compound  space group  case  theory  remark  result  experimental value
Ca3SiO  Imma  -  hybrid DFT (HSE06)  -  cell length a 6.645 Å; cell parameter along the b axis 9.400 Å; c-axis length 6.667 Å; theoretical density 2.621 g/cm3; avg. NN distance r<sub>NN</sub> 2.508 Å; average distance from Si to its 12 nearest neighbors 3.329 Å  a = 6.668, b = 9.43, c = 6.668 Å (single crystal, 295 K, single-crystal XRD, on the paper's own axes)
Cu<sub>3</sub>Nb  P4/mmm  -  LDA+SOC  -  density of states N(E) averaged over approximately E<sub>F</sub> ± 0.2 eV 0.534 states/eV per atom; Fermi-surface average of v<sub>F</sub> 5.185 10⁵ m/s  -
SSe<sub>4</sub>Zn<sub>5</sub>  I-4  -  PET-OMat-S (machine-learned potential)  without LO-TO splitting  highest Γ-point phonon frequency 280 cm^-1  -
Cu<sub>5</sub>Ga  Cmmm  -  rVV10  -  density of states N(E) averaged over approximately E<sub>F</sub> ± 0.2 eV 0.311 states/eV per atom  -
Ge<sub>2</sub>PdRuSr  I-4m2  -  AM05  -  volume per atom 19 Å^3/atom  -
Mo2Ru3Cu2Rh  Amm2  -  DFT (PBEsol)  -  density of states N(E) averaged over approximately E<sub>F</sub> ± 0.2 eV 0.707 states/eV per atom; Hill-averaged shear modulus G<sub>H</sub> 121.1 GPa; polycrystalline Young's modulus (Hill) 317.8 GPa; ν<sub>VRH</sub> 0.312; longitudinal wave velocity of the polycrystalline aggregate 6.273 km s⁻¹; transverse elastic wave velocity in the polycrystal 3.280 km s⁻¹  -
CTaZr  P31m  -  vdW-DF-cx  -  volume per atom 15 Å^3/atom  -
magnesium metasilicate  C2/m  -  DFT (r2SCAN)  -  cell length a 12.50 Å; cell parameter along the b axis 2.891 Å; c-axis length 5.593 Å; theoretical density 3.355 g/cm3; avg. NN distance r<sub>NN</sub> 1.696 Å; β (conventional cell) 100.5 deg  MgSiO3 (enstatite, Pbca): density = 3.19 g/cm³ (initial density before shock)
Au<sub>5</sub>Mn  P-62m  under 3 GPa  PBEsol+SOC  -  density of states N(E) averaged over approximately E<sub>F</sub> ± 0.2 eV 0.423 states/eV per atom; highest spin moment of any atom 3.974 Bohr magnetons; highest atom-resolved orbital moment m<sub>L</sub> in absolute value 0.064 Bohr magnetons  -
Ca4Cd4Si3Ge  I4mm  -  hybrid DFT (HSE06)  -  formation energy from the elements -0.4 eV atom⁻¹  -
BaLaNi2Ru2Ge4  C222  -  hybrid DFT (HSE06)  -  theoretical E<sub>g</sub> 0.0 eV  -
BaAuIn3  I4mm  -  HISS  without LO-TO splitting  highest Γ-point phonon frequency 149 cm^-1  -
Hg<sub>2</sub>Mg<sub>3</sub>Te<sub>6</sub>Zn  P3m1  -  PET-MAD-S 1.6 (machine-learned potential)  -  min. optical phonon freq. at Γ (imag. as negative) 17.85 cm^-1; lattice thermal conductivity at room temperature, averaged over x, y and z 1.990 W m⁻¹ K⁻¹; lattice thermal conductivity perpendicular to the c axis at room temperature 2.369 W m⁻¹ K⁻¹; κ<sub>ph</sub> ∥ c at room temperature 1.232 W m⁻¹ K⁻¹; orientation-averaged phonon thermal conductivity at room temperature for isotopically pure material 2.030 W m⁻¹ K⁻¹  -
Zr6ScGa2O3  C2/m  -  BEEF-vdW  -  theoretical E<sub>g</sub> 0.0 eV  -
GeSi  P-6m2  -  DD-r2SCANH  -  theoretical min. direct gap 1.310 eV  -
AuCuGeHgS<sub>4</sub>  I-4  -  DFT (r2SCAN)  without LO-TO splitting  highest Γ-point phonon frequency 354 cm^-1  -
Ag<sub>2</sub>Al<sub>3</sub>Ta  P4mm  -  MACE-MPA-0 (machine-learned potential)  -  volume per atom 17 Å^3/atom  -
Br<sub>4</sub>Na<sub>2</sub>Pb  Cmmm  -  DFT-LDA  -  hole effective mass (harmonic mean over directions) 1.268 m_e  -
NaLi2LaBi2  P-3m1  -  DFT (PBEsol)  -  C<sub>33</sub> 63.04 GPa; C<sub>44</sub> 32.15 GPa; ν<sub>VRH</sub> 0.186; longitudinal wave velocity of the polycrystalline aggregate 3.431 km s⁻¹; transverse elastic wave velocity in the polycrystal 2.130 km s⁻¹; θ<sub>D</sub> from elastic constants 238.6 K  -
Rb5NaO2Te  P4/mmm  -  DFT (PBEsol)  -  volume per atom 35 Å^3/atom  -
Cs<sub>3</sub>NbO<sub>2</sub>S<sub>2</sub>  Imm2  -  PBE0-1/3  -  theoretical E<sub>g</sub> 5.3 eV  -
Cd<sub>2</sub>Cl<sub>3</sub>I<sub>3</sub>  C2  -  hybrid DFT (HSE06)  -  theoretical E<sub>g</sub> 3.3 eV  -
Cu<sub>2</sub>P<sub>5</sub>SbTi<sub>4</sub>  Fmm2  -  PET-OMAD-S (machine-learned potential)  -  bulk elastic modulus 132 GPa  -
CsRb2KF4  Imm2  on the lattice of CsRb2AgF4  DFT (r2SCAN)  -  min. optical phonon freq. at Γ (imag. as negative) -71.64 cm^-1; average ε<sub>∞</sub> 2.134; orientationally averaged refractive index in the long-wavelength limit 1.461  -
Cd<sub>4</sub>MgS<sub>5</sub>  I-4  -  hybrid DFT (HSE06)  -  theoretical E<sub>g</sub> 2.6 eV  -
O<sub>2</sub>PbSr  Pmc2<sub>1</sub>  -  r2SCAN+rVV10  -  hole effective mass (harmonic mean over directions) 0.407 m_e; frequency of the highest optical mode at Γ in the computed cell 377.9 cm^-1  -
AlLi<sub>2</sub>LuO<sub>4</sub>  I-42m  -  PET-OMAD-S (machine-learned potential)  doubtful: it relaxed to a cell whose proportions differ from the given one's by over 8%  C<sub>44</sub> 56.59 GPa; ν<sub>VRH</sub> 0.261; longitudinal wave velocity of the polycrystalline aggregate 5.261 km s⁻¹; transverse elastic wave velocity in the polycrystal 2.990 km s⁻¹; θ<sub>D</sub> from elastic constants 450.0 K  -
strontium acetylide  C2/m  -  PET-MAD-S 1.6+D3(BJ) (machine-learned potential)  -  min. optical phonon freq. at Γ (imag. as negative) 73.85 cm^-1  -
CuPS<sub>3</sub>  P4<sub>2</sub>/mnm  under 6 GPa  hybrid DFT (HSE06)  -  theoretical E<sub>g</sub> 2.1 eV  CuPS3 (P42/mnm) at ambient pressure: band gap = 2.2 eV (298 K, UV-vis diffuse reflectance)
Hg4SeTe3  P3m1  -  DFT (r2SCAN)  without LO-TO splitting  highest Γ-point phonon frequency 158 cm^-1  -
NiRu<sub>3</sub>  Pmm2  -  DFT (r2SCAN)  -  ρ(300 K) 15 μΩ·cm  -
AgPdY<sub>2</sub>  P4/mmm  ε<sub>biax</sub> = -2% in the (110) plane  hybrid DFT (HSE06)  doubtful  density of states N(E) averaged over approximately E<sub>F</sub> ± 0.2 eV 0.568 states/eV per atom; Fermi-surface average of v<sub>F</sub> 6.581 10⁵ m/s  -